Computed values

SevenNet-l3i5 (machine-learned potential) run on GaAlO3 (R3c), -2% uniaxial strain along [0001] (remark: without LO-TO splitting) finished: highest-frequency Γ mode without LO–TO splitting = 696 cm⁻¹
r2SCAN run on rutile niobium(IV) oxide (P4_2/mnm) finished: unit-cell edge length a = 4.942 Å, c = 2.891 Å, calculated density = 5.874 g/cm3, average nearest-neighbor distance = 2.005 Å, d_min(Nb–first shell) = 2.005 Å, longest Nb bond length in the first coordination shell = 2.076 Å [measured: a = 4.82, c = 2.98 Å (C4 (rutile type)), density = 5.9 g/cm³ (rutile type)]
PET-OMat-S (machine-learned potential) run on Fe3CoMn3 (Cm) finished: bulk elastic modulus = 99 GPa
PBEsol run on Sr2HfRuO6 (I4/m), +2.4% uniaxial strain along [100], other dimensions held finished: near-Fermi-level density of states (DOS, window half-width ≈ 0.2 eV) = 0.274 states/eV per atom, spin polarisation near the Fermi level = -92.33 %, largest single-site spin moment (m_max) = 1.385 μ_B, E_strained − E_unstrained = 5.674 meV/atom, tension-positive uniaxial stress = 6.268 GPa
HSEsol run on PbTiO3 (lead(II) titanate) (P4mm), +1.2% biaxial strain in the (001) plane finished: theoretical band gap = 2.69 eV
LDA run on AlB2N3 (P6_3mc), +1% biaxial strain in the (0001) plane finished: E_strained − E_unstrained = 3.021 meV/atom, mean biaxial stress (tension positive) = 6.883 GPa
LDA run on ZrNb3Si4 (Pmm2) finished: mean atomic volume = 15.8 Å^3/atom
PBEsol run on alpha-trisilicon tetranitride (remark: without LO-TO splitting) finished: highest-frequency Γ mode without LO–TO splitting = 1013 cm⁻¹ [measured: highest zone-centre phonon = 1034 cm⁻¹ (powder, Raman spectroscopy at room temperature)]
PET-OMat-S (machine-learned potential) run on TaSiC2 (P3m1), P3m1 order with 12% unlike pairs finished: energy per atom referenced to the P63mc atomic arrangement = -128.7 meV/atom
HSE06 run on SnSiC2 (P-6m2), on the lattice of GeSiC2 finished: theoretical band gap = 0.92 eV
GW (G0W0 from PBE) run on MgZnO2 (P3m1), +3% biaxial strain in the (0001) plane, other dimensions held finished: theoretical minimum direct energy gap = 3.299 eV [measured: MgZnO2 (alloy, P63mc): band gap = 4.5 eV (film)]
PBE+D3(BJ) run on MoSTe (P3m1) finished: unit-cell edge length a = 3.320 Å, c = 25.72 Å, calculated density = 6.915 g/cm3, average nearest-neighbor distance = 2.539 Å, d_min(Mo–first shell) = 2.414 Å, longest Mo bond length in the first coordination shell = 2.712 Å
LDA run on ScAlO3 (scandium orthoaluminate) (C2/m), +1.5% biaxial strain in the (001) plane finished: electron effective mass = 1.39 m0
LDA run on In2GaP3 (Imm2) finished: theoretical band gap = 0.75 eV
HSE06@PBE run on Sr3Zr2SnO9 (P4/mmm), at 4 GPa finished: theoretical band gap = 4.87 eV
r2SCAN run on FeIr2Ni (P-6m2), on the lattice of FeCo2Ni finished: near-Fermi-level density of states (DOS, window half-width ≈ 0.2 eV) = 1.094 states/eV per atom, average electron speed at the Fermi level = 3.707 10⁵ m/s